DD-r2SCANH run on rutile germanium dioxide, Nb-on-Ge substitution (Nb_Ge), 1 in every 16 substituted (remark: doubtful) finished: calculated widest DOS gap near the Fermi level EF = 2.450 eV; vs measured: undoped GeO2 (rutile, P42/mnm): band gap 4.68 eV (10 K, optical absorption)
HSE06 run on chalcopyrite AgAlS2 [I-42d], Bi substituting for S, 1 in 16 (remark: doubtful) finished: calculated widest DOS gap near the Fermi level EF = 0.918 eV; vs measured: undoped AgAlS2 (I-42d): band gap 3.13 eV (single crystal, room-temperature gap)
GW (G0W0@r2SCAN) run on ordered Sn₀.₁₂₅Ge₀.₇₅Si₀.₁₂₅ [I4̄] finished: calculated widest DOS gap near the Fermi level EF = 0.802 eV, calculated ε(lowest unoccupied) − ε(highest occupied) = 0.802 eV
HSE06 run on vanadium nitride [I4₁md], Pb-on-vanadium substitution (Pb_V), 1 in every 18 substituted (remark: doubtful: a hybrid seldom loses a moment, so this one has probably kept a false state from its start) finished: calculated widest DOS gap near the Fermi level EF = 0.358 eV, calculated ε(lowest unoccupied) − ε(highest occupied) = 0.000 eV, total spin moment per cell = 0.000 μ_B, largest atomic spin magnetic moment = 0.002 μ_B; vs measured: undoped VN (NaCl type, Fm-3m): band gap 0 eV (a metal, no gap)